First-principles data

Q: What does r2SCAN give for GaInN2 (space group P3m1, trigonal) (under biaxial strain of +3% in the (11-20) plane)?
A: The cell volume per atom is 14 A^3/atom.

Q: What does SevenNet-l3i5 (machine-learned potential) give for W3ZrSi5 (space group Cm)?
A: The cell volume per atom is 15 A^3/atom.

Task: estimate the GFN1-xTB (tight binding) result for B2NP (space group R3m) (+3% biaxial strain in the (0001) plane).
Answer: cell volume per atom 9 A^3/atom

Task: estimate the EAM (force field) result for MoW3 (space group Pm-3m, cubic).
Answer: cell volume per atom 17 A^3/atom

Q: What does PET-OMAD-S (machine-learned potential) give for C3Nb2Ta (space group Immm, orthorhombic) (under biaxial strain of -1% in the (001) plane)?
A: The cell volume per atom is 11 A^3/atom.

Q: What does PW91 give for InN2Sc (space group P4/mmm, tetragonal)?
A: The cell volume per atom is 12 A^3/atom.

Task: estimate the PET-OMat-S (machine-learned potential) result for N3NbTaV (space group P-6m2, hexagonal) (ordering with P-6m2 symmetry, 0% of pairs unlike).
Answer: cell volume per atom 10 A^3/atom

Task: estimate the PBEsol result for GaN2Sc (space group P4/mmm, tetragonal) (-0.8% [110] uniaxial strain).
Answer: cell volume per atom 10 A^3/atom

Task: estimate the r2SCAN result for AlAs3GaIn (space group P3m1, trigonal).
Answer: cell volume per atom 25 A^3/atom

Q: What does PBE give for Co6Dy3In2 (space group Im-3m, cubic)?
A: The cell volume per atom is 17 A^3/atom.

Q: What does PBE give for zirconium titanate (space group P2_1/m, monoclinic) (under an applied pressure of 15 GPa)?
A: The cell volume per atom is 10 A^3/atom.

Task: estimate the PBEsol result for LiScSe2 (space group Imma, orthorhombic).
Answer: cell volume per atom 20 A^3/atom

Q: What does PET-OMAD-S (machine-learned potential) give for Hf2Rh (space group I4/mcm) (-1% biaxial strain in the (100) plane)?
A: The cell volume per atom is 19 A^3/atom.

Q: What does r2SCAN give for AlGaO3 (space group R32, rhombohedral)?
A: The cell volume per atom is 9 A^3/atom.

Q: What does PBE give for TiO2 (space group P3221)?
A: The cell volume per atom is 20 A^3/atom.
Measurements on TiO2 (P42/mnm) find a volume of 10.39 Å³/atom (300 K, diffraction).

Task: estimate the MACE-MPA-0 (machine-learned potential) result for ScSi2V (space group Pmma, orthorhombic).
Answer: cell volume per atom 15 A^3/atom

Task: estimate the MACE-MPA-0 (machine-learned potential) result for Co3Fe5 (space group C2/m, monoclinic).
Answer: cell volume per atom 12 A^3/atom

Q: What does PBE give for wurtzite ZnO (space group P63mc) (-1.6% uniaxial strain along [1-100])?
A: The cell volume per atom is 12 A^3/atom.
In experiments on unstrained ZnO (P63mc), the volume is 11.90 Å³/atom (293 K, diffraction).

Q: What does PBEsol give for Ge2Pt3SiTi3 (space group C222, orthorhombic)?
A: The cell volume per atom is 17 A^3/atom.

Q: What does PBEsol give for Cr3MoAs4 (space group P2/m)?
A: The cell volume per atom is 16 A^3/atom.

Q: What does optB88-vdW give for RuAl2 (space group I4/mmm) (-0.5% biaxial strain in the (001) plane)?
A: The cell volume per atom is 14 A^3/atom.

Task: estimate the PBE result for Ge5HfN8 (space group F-43m, cubic).
Answer: cell volume per atom 11 A^3/atom

Task: estimate the MACE-MPA-0 (machine-learned potential) result for Hf3Zr2N5 (space group R-3m) (-0.5% biaxial strain in the (0001) plane).
Answer: cell volume per atom 12 A^3/atom

Task: estimate the rVV10 result for Mo2S10Sn2Ti (space group P-3m1, trigonal).
Answer: cell volume per atom 21 A^3/atom

Task: estimate the PBEsol result for N7Ti6Zr (space group C2/m, monoclinic) (under biaxial strain of +1.5% in the (001) plane).
Answer: cell volume per atom 10 A^3/atom

Q: What does PET-OMat-S (machine-learned potential) give for NiAs-type cobalt arsenide?
A: The cell volume per atom is 14 A^3/atom.
Experimentally, CoAs (Cmcm) has a volume of 13.43 Å³/atom (diffraction).

Task: estimate the PBE result for tungsten trisulfide (space group Cmce, orthorhombic).
Answer: cell volume per atom 29 A^3/atom

Q: What does PBEsol give for ClF6K2Pb (space group Fm-3m, cubic) (under an applied pressure of 1 GPa)?
A: The cell volume per atom is 20 A^3/atom.

Q: What does PBE+D3(BJ) give for Se4SnZr (space group P2/m, monoclinic)?
A: The cell volume per atom is 25 A^3/atom.

Task: estimate the SevenNet-0 (machine-learned potential) result for Tl6SiGeF14 (space group Cmmm) (at 1.5 GPa).
Answer: cell volume per atom 17 A^3/atom

Q: What does PBEsol give for GaTh2 (space group I4/mcm, tetragonal)?
A: The cell volume per atom is 26 A^3/atom.
When it is measured, the volume is 27.75 Å³/atom (diffraction).

Q: What does CHGNet 0.3.0 (machine-learned potential) give for Be2PtRu (space group P4/mmm, tetragonal) (under an applied pressure of 4 GPa)?
A: The cell volume per atom is 11 A^3/atom.